DFT results

C9H12ClCuN5O6 (P-1) by r²SCAN+rVV10 -> calculated VBM–CBM gap 1.9 eV
CePu₃P₄ (Cmmm) by HSE06 -> calculated VBM–CBM gap 0.0 eV
SiPF (R3m) by HSE06 -> calculated VBM–CBM gap 3.4 eV
TeSe (Fddd) by HSE06 -> calculated VBM–CBM gap 1.1 eV [measured: Se0.5Te0.5 (alloy, P3121): optical gap 0.75 eV (approximate, nominal composition, optical absorption)]
CsAuSe₂ (Cmcm) by r²SCAN+rVV10 -> calculated VBM–CBM gap 1.0 eV
KAsBrF₃ (P-1) by r²SCAN -> calculated VBM–CBM gap 4.5 eV
C5H4BF3N2O3 (Pca21) by r²SCAN+rVV10 -> calculated VBM–CBM gap 3.2 eV
ZnRuSbO₆ (P4₂nm) by HSE06 -> calculated VBM–CBM gap 1.9 eV
Sr₃La₂UAs₆ (C2/m) by r²SCAN+rVV10 -> calculated VBM–CBM gap 0.6 eV
Rh₃AuGa₂ (P4/mmm) by r²SCAN -> calculated VBM–CBM gap 0.0 eV
cotunnite-type stannous chloride by HSE06 -> calculated VBM–CBM gap 3.9 eV [measured: band gap 3.9 eV (300 K, diffuse reflectance)]
Cs₃La₃PuO₈ (R-3m) by HSE06 -> calculated VBM–CBM gap 3.1 eV
Ba₃La₂UAs₆ (C2/m) by HSE06 -> calculated VBM–CBM gap 1.0 eV
YNb₂Fe₉ (R-3m) by r²SCAN -> calculated VBM–CBM gap 0.0 eV
Zn₅Ga₄Al (Pmmn) by r²SCAN -> calculated VBM–CBM gap 0.0 eV
Na₂MnNpSe₄ (P2/m) by HSE06 -> calculated VBM–CBM gap 1.6 eV
LuPd₂Ge (Pnma) by r²SCAN -> calculated VBM–CBM gap 0.0 eV
Cs₄Zn₂PbGe (Amm2) by r²SCAN -> calculated VBM–CBM gap 0.6 eV
SrInGe (C2/m) by r²SCAN -> calculated VBM–CBM gap 0.0 eV
SrN (C2/m) by HSE06 -> calculated VBM–CBM gap 1.0 eV
Sr₆Au₂P (Pnnm) by HSE06 -> calculated VBM–CBM gap 0.0 eV
YFeNi (Imma) by r²SCAN -> calculated VBM–CBM gap 0.0 eV
K4CeTb3S8 (R-3m) by HSE06 (remark: 4f levels left out) -> calculated VBM–CBM gap 2.8 eV
Fe2Rh3 (I4/mmm) by r²SCAN -> calculated VBM–CBM gap 0.0 eV
Fr2LiH3 (Cmcm) by HSE06 -> calculated VBM–CBM gap 3.7 eV
AgZrCl₅ (C2/c) by HSE06 -> calculated VBM–CBM gap 3.7 eV
DyCuPb (P6₃/mmc) by HSE06 (remark: 4f levels left out) -> calculated VBM–CBM gap 0.0 eV
C₈H₁₈N₃OP (P-1) by HSE06 -> calculated VBM–CBM gap 6.6 eV
Zn2Br3Cl (Pmm2) by r²SCAN+rVV10 -> calculated VBM–CBM gap 3.5 eV
InGa₃O₆ (P-1) by GW (G0W0@r²SCAN) -> calculated VBM–CBM gap 4.4 eV [measured: (In0.25Ga0.75)2O3 (alloy): band gap 4.55 eV (PLD film)]
Ba3Zn2Sb2As2 (C2/m) by HSE06 -> calculated VBM–CBM gap 0.0 eV
Ag₂ICl₄ (C2/m) by HSE06 -> calculated VBM–CBM gap 0.0 eV